DFT results

[LDA] L12 PtCu3: lattice constant a = 3.629 angstrom [experiment: a = 3.682 Å (ordered Cu3Au type)]
[r2SCAN0] Mn1 O4 S1 (Cmcm): lattice constant a = 5.255 angstrom, b-axis length = 8.044 angstrom, cell length c = 6.790 angstrom [experiment: a = 5.267, b = 8.046, c = 6.848 Å (diffraction, on the paper's own axes)]
[B3LYP] L12 YPd3 (Pm-3m): volume per atom = 18 Å3/atom [experiment: volume = 16.83 Å³/atom (diffraction)]
[RPBE] K2Mn(SO4)2·2H2O (P-1) (remark: it relaxed far from the starting structure): m_spin(Mn) = 4.22 μ_B
[r2SCANh] calcite-type VBO3: calculated VBM–CBM gap = 1.9 eV
[r2SCAN] Ba2 Cl1 Cs1 S4 Sn1 (P21/c): calculated minimum vertical gap between the valence and conduction bands = 3.13 eV
[HSE06] β-UO3: calculated VBM–CBM gap = 3.4 eV [experiment: band gap = 2.17 eV (experimental value quoted from Idriss)]
[r2SCAN0] scheelite-type EuWO4: volume per atom = 14 Å3/atom
[RPBE] alpha-NiS (P63/mmc): formation energy per atom = -0.2 eV/atom [experiment: formation enthalpy = -92.8 kJ/mol (NiAs type, 298 K)]
[PBE+D3] Th3P4-type La3S4: formation energy per atom = -2.3 eV/atom [experiment: formation enthalpy = -401 kcal/mol (298 K)]
[r2SCAN+rVV10] La1 Os2 (P63/mmc): magnetization M = 0.0 μB per atom
[r2SCAN+D3] Bi2I4O13 (P212121): formation energy per atom = -0.7 eV/atom
[optB88-vdW] Cs1 H2 O4 P1 (P21/m): formation energy per atom = -1.9 eV/atom [experiment: formation enthalpy = -374 kcal/mol (298 K)]
[HSE06+D3] Mg3Al2Si3O12 (Ia-3d): bulk modulus B_0 = 183 GPa [experiment: bulk modulus = 173 GPa (pyrope garnet, adiabatic)]
[rVV10] C15 ScNi2: formation energy per atom = -0.5 eV/atom [experiment: formation enthalpy = -129 kJ/mol (powder, direct synthesis calorimetry)]
[AM05] Ag2 Ge1 In2 Se6 (Cc): lattice constant a = 12.796 angstrom, b-axis length = 7.557 angstrom, cell length c = 12.707 angstrom, unit cell parameter beta = 109.58 ° [experiment: a = 12.692, b = 7.492, c = 12.644 Å (on the paper's own axes)]
[HSE06+D3] Eu1 Se2 (I4/mcm): magnetization M = 2.3 μB per atom [experiment: saturation moment per atom = 2.333 μB (tetragonal, single crystal, in a saturating field, 2 K, isothermal magnetisation)]
[vdW-DF2] As2 Li1 Sn2 (R-3m): lattice constant a = 4.196 angstrom, cell length c = 27.120 angstrom
[rev-vdW-DF2] helvine (Be3Mn4Si3O12S): calculated minimum vertical gap between the valence and conduction bands = 2.51 eV
[r2SCAN+D4] Au1 Hf1 (P4/nmm): volume per atom = 19 Å3/atom
[r2SCAN+D4] FeAl2O4 (Fd-3m): formation energy per atom = -2.8 eV/atom [experiment: formation enthalpy = -1969 kJ/mol (298 K)]
[LAK] Ga4SnSe7 (Pc), on the r2SCAN+rVV10 structure: calculated minimum vertical gap between the valence and conduction bands = 2.57 eV [experiment: band gap = 2.55 eV (monoclinic, single crystal)]
[BLYP] Pb4FeSb6S14 (P21/c) (remark: it relaxed far from the starting structure): C33 = 17.6 GPa, C44 = 10.3 GPa, C66 = 5.9 GPa
[BEEF-vdW] Cs1 Lu7 Se11 (Cmce): volume per atom = 30 Å3/atom [experiment: volume = 28.19 Å³/atom (293 K, diffraction)]
[BLYP] B2 CoAl (Pm-3m): magnetization M = 0.0 μB per atom
[vdW-DF2] 211 MAX phase Ti2AlC: longitudinal sound velocity = 8.21 km s⁻¹, transverse acoustic velocity = 5.15 km s⁻¹, Debye temperature (Θ_D) = 691 K [experiment: longitudinal speed of sound = 8.525 km/s (polycrystal, ultrasonic speeds of sound), transverse speed of sound = 5.3 km/s (by ultrasonic pulse echo, on a polycrystal), Debye temperature = 746 K (211 MAX phase, calorimetric)]
[revTPSS] 2H graphite (C) (remark: it relaxed far from the starting structure): volume per atom = 40 Å3/atom [experiment: volume = 8.82 Å³/atom (diffraction)]
[r2SCAN0] CoSb3 skutterudite (remark: without LO-TO splitting): maximum zone-center phonon frequency (no LO-TO splitting) = 287 cm-1 [experiment: highest zone-centre phonon = 275 cm⁻¹ (infrared reflectivity)]
[revPBE+D3] niter (KNO3): lattice constant a = 6.486 angstrom, b-axis length = 5.526 angstrom, cell length c = 9.299 angstrom [experiment: a = 6.431, b = 5.414, c = 9.166 Å (298 K, diffraction, on the paper's own axes)]
[LAK] 211 MAX phase V2AlC (remark: the same as without the splitting, since it is a metal in LAK): frequency of the highest optical mode at Γ with LO–TO splitting = 697 cm-1
[B3LYP] inverse spinel Fe2TiO4 (Imma): magnetization M = 0.0 μB per atom [experiment: Fe2TiO4 (ulvöspinel, Fd-3m): saturation moment per atom = 0.029 μB (in a saturating field, approximate; weak net moment of a nominal antiferromagnet)]
[revPBE] As1 Ce1 Rh1 (Pnma): lattice constant a = 7.669 angstrom, b-axis length = 4.425 angstrom, cell length c = 7.302 angstrom [experiment: a = 7.535, b = 4.308, c = 7.365 Å (on the paper's own axes)]